Calculated properties

According to r2SCAN, Li2Ni3CuSi2 (space group P-4m2) has a modulus of rigidity (G) of 70 GPa and a tensile modulus of 182 GPa.

At the r²SCAN+U level, trigonal BaNi3O6 (space group P-31m, #162) shows an average volume per atom of 12.8 Å³/atom.

According to PBE, U4B15 (space group Amm2) has a largest atomic magnetic moment of 1.19 μ_B, a magnetisation μ0M of 0.00 T and an absolute spin polarisation at the Fermi level of 0.0 %.

At the r2SCAN level, alpha-Pt2Si (treated as non-magnetic) shows a ΔEf of -0.77 eV per atom. In experiments on Pt2Si (I4/mmm), the formation enthalpy is -213 kJ/mol (298 K).

According to PBE, Tb2IrAl4Si2 (space group I4/mmm) has an average volume per atom of 19.1 Å³/atom.

At the r2SCAN level, RuIrO4 (space group I41md) shows a largest atomic magnetic moment of 0.68 μ_B, a magnetisation μ0M of 0.00 T, an absolute spin polarisation at the Fermi level of 0.0 % and an energy change from FM to the most stable non-FM ordering of -34.5 meV per magnetic atom.

According to r2SCAN, LaOF (space group P-62m) has an average volume per atom of 14.6 Å³/atom. Measurements on LaOF (R-3m) find a volume of 15.96 Å³/atom (diffraction).

At the r2SCAN level, U7Si2P (space group I4mm) (remark: the magnetic order is undecided) shows a largest atomic magnetic moment of 2.25 μ_B, a magnetisation μ0M of 0.00 T, an absolute spin polarisation at the Fermi level of 0.0 % and an energy change from FM to the most stable non-FM ordering of -13 meV per magnetic atom.